Calculated properties

[r2SCAN] SrTaO3 (strontium tantalum oxide) in I4/mcm: density of states within about 0.4 eV of the Fermi level = 0.238 states/eV per atom
[PBEsol] Co2Al3 in P-3m1, +2% biaxial strain in the (11-20) plane, other dimensions held: density of states within about 0.2 eV of the Fermi level = 0.823 states/eV per atom, energy relative to the unstrained cell = 11.25 meV/atom, mean in-plane stress, positive in tension = 6.499 GPa
[LDA] Sc3As2Se in P63/mmc: density of states within about 0.4 eV of the Fermi level = 0.328 states/eV per atom
[PET-OMAD-S (machine-learned potential)] intermetallic Ta11W in Cmmm (remark: without LO-TO splitting): top optical phonon = 174 cm-1
[PET-MAD-S 1.6+D3(BJ) (machine-learned potential)] Ba3As2S8 in P-3m1, +1.5% equibiaxial strain in (0001): volume = 27.1 Å³/atom
[MACE-MPA-0 (machine-learned potential)] intermetallic ScAgZnAl in F-43m, constrained to the ScCuZnAl lattice: longitudinal speed of sound in a polycrystal = 5.672 km/s, transverse speed of sound in a polycrystal = 2.766 km/s, elastic Debye temperature = 371.3 K
[PBEsol] LaFeO3 (lanthanum iron oxide) in R-3c, parallel spins: lattice constant a = 5.442 Å, lattice constant c = 13.09 Å, density = 7.204 g/cm³, mean distance to the nearest neighbour = 2.035 Å; vs measured: LaFeO3 (orthorhombic perovskite, Pbnm setting, Pnma): density 6.656 g/cm³ (X-ray density)
[PBEsol] ordered CuBTe0.25S0.25Se1.5 in P1: volume = 16.7 Å³/atom
[r2SCAN] CdO (cadmium oxide) in R3m: volume = 16.5 Å³/atom; vs measured: CdO (Fm-3m): volume 12.95 Å³/atom (diffraction)
[r2SCAN] CuMn2InS4 in I-42m, on the lattice of CuMn2InSe4: net moment = 0.00 μB/atom
[HSE06] Ca3Au2Zn2Sb4 (calcium gold zinc antimonide) in P-3m1, +2.4% equibiaxial strain in (0001): density of states within about 0.4 eV of the Fermi level = 0.068 states/eV per atom
[PBEsol] Co in P4132, -4.5% biaxial strain in the (110) plane: net moment = 1.59 μB/atom; vs measured: unstrained Co (P63/mmc): saturation moment per atom 1.7 μB (bulk)